First-principles data

Q: What does LDA give for C5CrSi3Ti (P3m1)?
A: The mean atomic volume is 10.8 Å³/atom.

Q: What does MACE-MPA-0 (machine-learned potential) give for CdHg2Te4Zn (Cm)?
A: The Hill-averaged shear modulus G_H is 14.71 GPa, the polycrystalline Young's modulus (Hill) is 38.91 GPa, the ν_VRH is 0.322, the longitudinal acoustic velocity (polycrystalline average) is 2.947 km/s, the polycrystalline shear wave velocity is 1.510 km/s and the elastic Debye temperature θ_D is 153.9 K.

Q: What does AM05 give for wurtzite BeS (P63mc) (at a pressure of 1.5 GPa)?
A: The calculated energy band gap is 3.47 eV.
As measured, BeS (F-43m) at ambient pressure has a band gap of 5.5 eV.

Q: What does mBEEF give for MoN3Y (Cmcm)?
A: The electron band mass is 0.88 mₑ.

Task: estimate the PBEsol result for Al2As2GaSb (P1).
Answer: direction-averaged hole mass m_h (harmonic mean) 0.177 mₑ, Hill-averaged shear modulus G_H 35.29 GPa, polycrystalline Young's modulus (Hill) 89.39 GPa, largest normal-mode wavenumber at the simulation cell's Brillouin-zone center 350.5 cm^-1, mixing enthalpy with respect to R3 Al2GaSb3 and R3 Al2GaAs3 15.68 meV/atom and ν_VRH 0.267

Q: What does r²SCAN give for AlB2-type HfB2 (P6/mmm) (+1.5% biaxial strain in the (10-10) plane)?
A: The mean atomic volume is 10.1 Å³/atom.
In the lab, unstrained HfB2 (P6/mmm) shows a volume of 9.90 Å³/atom (diffraction).

Task: estimate the PBEsol result for Br2ClInMg (P4/mmm) (uniaxial strain ∥ [110]: +1%).
Answer: mean atomic volume 27.0 Å³/atom

Task: estimate the PBEsol result for Br6Li2SbTl (R-3) (remark: without LO-TO splitting).
Answer: highest phonon wavenumber at q = 0 (without LO–TO splitting) 259 cm^-1

Task: estimate the r²SCAN result for ordered TiSe1.75S0.25 (Cm).
Answer: N(E) within ~0.4 eV of E_F 0.295 states/eV per atom

Task: estimate the HSE06+D3(BJ) result for TiMo3S4Te4 (P3m1) (+1% uniaxial strain along [11-20], other dimensions held).
Answer: N(E) within ~0.4 eV of E_F 0.188 states/eV per atom, ΔE vs. the undeformed cell 0.935 meV/atom and σ_uniaxial (tensile > 0) 1.632 GPa

Q: What does PET-OMat-S (machine-learned potential) give for AgBaInMg2 (I4mm)?
A: The elastic tensor component C11 is 31.89 GPa, the elastic tensor component C12 is 33.31 GPa, the elastic tensor component C13 is 29.87 GPa, the elastic tensor component C33 is 38.55 GPa and the elastic tensor component C44 is 16.64 GPa.

Task: estimate the PET-OMAD-S (machine-learned potential) result for ScNi5 (F-43m) (+1.6% biaxial strain in the (111) plane, other dimensions held) (remark: without LO-TO splitting).
Answer: highest phonon wavenumber at q = 0 (without LO–TO splitting) 388 cm^-1

Task: estimate the RPA@PBEsol result for CCr2N2Ti (P3m1) (remark: doubtful: it includes the strain energy of another functional's geometry).
Answer: formation energy -0.52 eV atom⁻¹

Task: estimate the HSE06 result for Al4Cu3Rh (P4/mmm).
Answer: mean atomic volume 13.2 Å³/atom

Q: What does r²SCAN give for Al2AsInP2 (I-4m2) (biaxially strained by -4.5% in the (110) plane)?
A: The mean atomic volume is 21.8 Å³/atom.

Q: What does r²SCAN give for Al3Ir2Rh (P4/mmm)?
A: The ρ_ab (phonon-limited, 300 K) is 5.274 μΩ-cm, the phonon-limited electrical resistivity ρ_c at 300 K is 4.947 μΩ-cm, the electron-phonon mass enhancement parameter λ is 0.140 and the electronic mean free path ℓ at 300 K is 75.08 nm.

Q: What does SevenNet-0 (machine-learned potential) give for F6GeSr (Fm-3m)?
A: The incompressibility is 51 GPa.

Q: What does mBJ give for BaPo3SSr5Te2 (Cm)?
A: The calculated energy band gap is 2.19 eV.

Task: estimate the PBEsol+D3(BJ) result for Ba2H6Zn (P-3m1) (remark: without LO-TO splitting).
Answer: highest phonon wavenumber at q = 0 (without LO–TO splitting) 1250 cm^-1

Q: What does LDA give for FeRuSnZr (F-43m)?
A: The N(E) within ~0.2 eV of E_F is 0.172 states/eV per atom, the average Fermi velocity is 2.181 10⁵ m/s, the Hill-averaged shear modulus G_H is 104.1 GPa, the polycrystalline Young's modulus (Hill) is 268.7 GPa, the elastic tensor component C11 is 356.8 GPa and the elastic tensor component C12 is 141.9 GPa.

Q: What does r²SCAN give for Cl3Cr (R-3c) (using the MoCl3 cell parameters)?
A: The average nearest-neighbor distance is 2.400 Å and the average distance from the Cr site to its 6 nearest neighbors is 2.400 Å.

Task: estimate the v2-sregTM result for hcp Ag (P63/mmc) (-1% biaxial strain in the (11-20) plane).
Answer: N(E) within ~0.2 eV of E_F 0.282 states/eV per atom and average Fermi velocity 13.39 10⁵ m/s

Q: What does PBEsol give for Al2At3 (I41/amd)?
A: The ρ_calc is 6.549 g/cc, the average nearest-neighbor distance is 3.276 Å, the lattice parameter along the a axis is 6.499 Å, the c lattice constant is 16.42 Å and the average distance from the Al site to its 11 nearest neighbors is 3.647 Å.

Task: estimate the HSE06 result for Au2RhSc (P4/mmm).
Answer: formation energy -0.78 eV atom⁻¹